When zinc replacing gallium (ZnGa) (site 3 of 6) in Ga6P5Sb [No. 156] (1 in 18) is calculated with PET-OMAD-S (machine-learned potential), the substitution energy is 0.7 eV. We ran OFR2 on tin replacing magnesium (SnMg) in MgAg4Al2 intermetallic [No. 166] (1 in 4) (remark: doubtful: it includes the strain energy of another functional's geometry) and found that its substitution energy is 1.4 eV. We ran WC on the (010) surface of La5YIn6 intermetallic [No. 71] (7.7 Å film) (remark: doubtful: it includes the strain energy of another functional's geometry) and found that its surface energy is 1.2 J/m2. When lead replacing gallium (PbGa) in strontium gallium silicide Sr4GaSi3 [No. 25] (1 in 4) is calculated with GGA-PBEsol, the substitution energy is 0.1 eV. We ran r²SCAN on Mg4BiSbP2O12 [No. 38] and found that its calculated band gap is 3.9 eV. When LiCdBO3(110) [No. 2] (8.8 Å film) is calculated with HSEsol, the electron affinity is 2.4 eV. When Sc2Rh4ZnSn intermetallic [No. 166] is calculated with GGA-PBEsol (remark: without LO-TO splitting), the highest zone-center phonon frequency is 261 cm-1. We ran HSE on MgO2 [Pa-3] and found that its lattice constant a is 4.831 Å, its density is 3.316 g/cm³, its mean distance to the nearest neighbour is 1.672 Å and its mean distance from Mg to its 6 nearest neighbours is 2.080 Å. In the lab, MgO2 (Pa-3) shows a density of 3.3 g/cm³. In the lab, MgO2 (Pa-3) shows a = 4.839 Å (nanostructure, powder XRD matched to a JCPDF card).